Formula	Symmetry	Case	experiment	Method	Remark	Result
(0001) face of beta-Si₃N₄ carrying 6.0 silicon-hydrogen bonds and 6.0 NH groups per square nanometre	-	reaction RuO4 → RuO4(H)* (in which the surface's Si-H bond parts, with what it took from the surface in brackets), at a gas pressure of 10 Pa, in a 1.50 nm² simulation cell	-	transition-state theory on HSE06-D3(BJ)//r2SCAN+rVV10	r2SCAN+rVV10 missed its lab check on sticking probabilities; an electron probably moves on adsorption; the path was followed in a higher electronic state; with estimated vibrations	log10 of the net rate per site in s⁻¹, ignoring competing reactions (150 °C) 3.2; log10 of the net rate per site in s⁻¹, ignoring competing reactions (250 °C) 2.8; log10 of the net rate per site in s⁻¹, ignoring competing reactions (350 °C) 2.6; log10 of the net rate per site in s⁻¹, ignoring competing reactions (450 °C) 2.5
O vacancy near the interface of La-doped HfO2/SiO2 on Si(001)	-	0.3 Å into the amorphous SiO2 from interface 3, the second interface of SiO2 with HfO2, total charge +1, reaction: H in the O vacancy → the vacancy + H on a nearby anion	-	r2SCAN + transition-state theory with a kT/h prefactor	one path at one site in one model; not checked against measurements	log10 of the zero-point-corrected forward rate per second (at 125 °C) -16.2; log10 of the zero-point-corrected forward rate per second (at 400 °C) -4.1
bond-breaking attack by water, assisted by H2NCH2CH2NH2, on the Si–O bond of the low-k SiOCH model cluster Si(OSiH₃)₂(CH₃)–OSiH₃ in the aqueous phase	-	with 3 extra explicit water molecules and 1 M etchant, via an associative route	-	ωB97M-V/SMD//B3LYP-D4	this method missed its lab check	electronic energy of the reactant complex relative to the separated reactants -32.9 kJ/mol; electronic energy of the first transition state relative to the separated reactants (Si-O forms and H transfer) -7.2 kJ/mol; electronic energy of the intermediate relative to the separated reactants (adduct) -37.8 kJ/mol; electronic energy of the second transition state relative to the separated reactants (Si-O breaks) -25.8 kJ/mol; electronic energy of the product complex relative to the separated reactants -53.7 kJ/mol
H₃O⁺-mediated hydrolytic cleavage of the Si–Si bond in the silicon model cluster Si(SiH₃)(OH)₂-SiH₃ in aqueous acid	-	reactants plus 3 explicit H2O, etchant conc. 1 M, direct non-adduct route	-	r2SCAN-D4/SMD//B3LYP-D4	this method missed its lab check; probably too high, as the hydronium must stay beside the bond	Gibbs energy of the reactant complex relative to the separated reactants (25 °C) 24.0 kJ/mol; Gibbs energy of the transition state relative to the separated reactants (Si-O forms, Si-Si breaks and 3 H transfers, 25 °C) 132.1 kJ/mol; Gibbs energy of the product complex relative to the separated reactants (25 °C) -66.0 kJ/mol
LaRu₂As₂	I4/mmm, No. 139	-	a = 4.183, c = 10.59 Å (polycrystal)	r²SCAN	-	lattice constant a 4.174 Å; lattice constant c 10.962 Å
near-interface O vacancy at Al₂O₃ on cation-terminated In₀.₅Ga₀.₅As(001)	-	5.8 Å into the amorphous Al2O3 from interface 2, the lower cation-terminated (001) face of In0.5Ga0.5As against Al2O3, at a site bonded to 3 Al	-	HISS	one site in one model; a nearby site is lower; a lower state of another sort isn't counted; not converged with the cell's size; a lower structure may be missing; the same calculation in HSE06 missed its lab check	transition level above valence band of In0.5Ga0.5As (+2/0) 0.77 eV
monoclinic HfO₂	-	oxygen vacancies, threefold-coordinated O site, +2 charge state, free-carrier scattering neglected, directionally averaged	-	r2SCAN + T-matrix and Boltzmann transport	this method missed its lab check on dopants that give free carriers; the defect's scattering is probably a little low; the host's anharmonic force constants fit less well than usual; a lower structure may have been missed; this charge state may not be the stable one	threshold defect concentration (lowering the lattice thermal conductivity at 300 K by 10%) 4.7e+19 cm⁻³; threshold defect concentration (lowering the lattice thermal conductivity at 300 K by 50%) 7.4e+20 cm⁻³
reaction dmap* → CH3N(CH3)CH2C(CH3)O* + H* on Ni(111)	-	dmap: 1-dimethylamino-2-propoxide	-	harmonic transition-state theory on r2SCAN+rVV10//rev-vdW-DF2	the same calculation in rev-vdW-DF2 missed its lab check on barriers	log10 of the forward rate constant in s⁻¹ (200 °C) 4.2; log10 of the forward rate constant in s⁻¹ (300 °C) 5.8; log10 of the forward rate constant in s⁻¹ (400 °C) 7.0; log10 of the backward rate constant in s⁻¹ (300 °C, per site at unit coverages) 7.1
an N dangling bond (backed by two Si) near the interface of Si3N4 on the polar faces of Al0.25Ga0.75N	-	3.3 Å into the amorphous Si3N4 from interface 1, the metal face, (0001), of Al0.25Ga0.75N against Si3N4, total charge 0, reaction: N• + H2 → N-H + H	-	HISS	one path at one site in one model; not checked against measurements	forward barrier 0.37 eV; reverse barrier 0.97 eV; reaction energy (final less initial state) -0.60 eV
the reaction CH2CNCH* → CHCNCH* + H* on Ir(111)	-	-	-	rev-vdW-DF2	this method missed its lab check	activation barrier from the adsorbed reactant 0.41 eV
GaAs(100)-(2×2), ending in As dimers with one H each	-	etch step *AsH + HF(g) → F (on 2 Ga) + *AsH-H (HF splitting its H-F bond), 1.28 nm² slab cell	-	r2SCAN+rVV10	not checked against measurements	adsorption energy before reaction (negative if bound) -0.32 eV; reaction energy (from the separated reactants to the product) -0.25 eV
interstitial hydrogen in amorphous InGaZnO₄ quenched at 270 K/ps	-	charge +1 (hydroxyl), O–Zn bond lengths 1.86 and 1.96 Å, H to next O 1.66 Å	-	r²SCAN	a learned potential made the glass; this method's wavenumbers just missed their lab check	harmonic O-H stretch wavenumber 3335 cm-1; O-H bond length 0.983 Å; Bader charge of H 0.61 e
InGaZnO4 (R3m) with W on 6.25% of the In sites (7.7×10²⁰ cm⁻³)	-	crystal with Ga and Zn in separate layers, periodic array of neutral dopants, at the undoped r2SCAN lattice, site symmetry 3m	-	r²SCAN	not checked against measurements	mean nearest-neighbor distance of W 2.090 Å; shortest nearest-neighbor distance of W 2.084 Å; longest nearest-neighbor distance of W 2.095 Å; displacement of W from the lattice site 0.02 Å; magnetic moment per dopant 2.39 μB; mean nearest-neighbor distance of the replaced atom in the undoped host 2.188 Å
an O vacancy near the interface of monoclinic ZrO2(001) on amorphous SiO2	-	5.9 Å into the monoclinic ZrO2 from interface 1, at a site bonded to 3 Zr	-	HSE06	one site in one model; this method missed its lab check	vertical level above valence band of monoclinic ZrO2 (charge 0 to -1) 5.62 eV; relaxation energy after the vertical transition (charge 0 to -1) 0.57 eV; vertical level above valence band of monoclinic ZrO2 (charge -1 to 0) 4.29 eV; relaxation energy after the vertical transition (charge -1 to 0) 0.76 eV; mass-weighted displacement ΔQ between the charge states (0/-1) 1.8 amu^½ Å
a free-standing (101) film of 7 cation layers cut from monoclinic (P21/c) ZrO2	-	bare	-	HSE06 on r2SCAN+rVV10 geometries	not checked against measurements; the k-mesh can miss a band edge	ionisation energy (mean of both faces) 7.06 eV; electron affinity (mean of both faces) 1.52 eV; calculated band gap (counting any surface states) 5.5 eV
α-cristobalite SiO2(101) with 4.9 single silanols per nm²	-	O atom (bonded to C and Al; accepting an H bond from O; one of 2 alike) of intact adsorbed Al(OiPr)3, coverage 0.61 per nm²	-	r2SCAN+rVV10	-	bond length O-C 1.44 Å; bond length O-Al 1.73 Å; hydrogen-bond length from H to its acceptor (accepted from O) 1.79 Å; height above the adsorbate-free surface's top heavy atom 1.3 Å